First-principles data

[DFT-HSE06] BiPt4Mn4Sb3 in P-43m, no. 215: theoretical bandgap energy = 0.00 eV
[DFT-HSE06] Al3N2P in Imm2, +1.6% biaxial strain in the (001) plane, other dimensions held: theoretical bandgap energy = 0.66 eV
[evGW@r2SCAN] H2Pb2SOI2 in Cm, no. 8: theoretical bandgap energy = 3.24 eV
[rev-vdW-DF2] BiZn4TeSBr in I-4m2, no. 119 (remark: doubtful: it relaxed to a cell whose proportions differ from the given one's by over 8%): theoretical bandgap energy = 0.00 eV
[TASK] ZnIn4Sb4S in R3m: theoretical bandgap energy = 0.44 eV
[DD-RSH-CAM] Al4InP3As2 in Imm2, no. 44: theoretical bandgap energy = 2.27 eV
[DFT-r2SCAN] Ba4Tl3InAs4 in Cm: theoretical bandgap energy = 1.06 eV
[WC] A15 PdTi3: theoretical bandgap energy = 0.00 eV
[DFT-PBEsol] paramontroseite VO2 in Pnma, no. 62, ε_biax = +2% in the (001) plane, all other strains zero: theoretical bandgap energy = 0.00 eV [experiment: unstrained VO2 (monoclinic): band gap 0.7 eV (semiconducting phase below 68 C)]
[optB86b-vdW] SnHgAg2Se4 in I-42m, no. 121: theoretical bandgap energy = 0.00 eV
[DD-r2SCANH] Rb2CdZrO4 in I-4: theoretical bandgap energy = 5.80 eV
[r2SCAN+D3(BJ)] Zn2CsRbP2 in P-3m1, no. 164: theoretical bandgap energy = 0.92 eV
[DFT (LDA)] α-Zr2N2S, uniaxial strain ∥ [0001]: -0.8%: theoretical bandgap energy = 0.53 eV [experiment: Zr2N2S (P63/mmc): optical gap 2.9 eV (film, nanostructure, 99 nm, ellipsometry)]
[GFN1-xTB (tight binding)] 8H-SiC in P6_3mc, no. 186, ε_biax = +1% in the (0001) plane, all other strains zero: theoretical bandgap energy = 2.16 eV [experiment: unstrained SiC (8H, P63mc): band gap 2.86 eV (indirect, exciton gap)]
[OFR2] BaCO3 in R3m, +1% biaxial strain in the (0001) plane: theoretical bandgap energy = 4.73 eV
[DFT-HSE06] IrHfGe2 in P4/nmm, no. 129: theoretical bandgap energy = 0.00 eV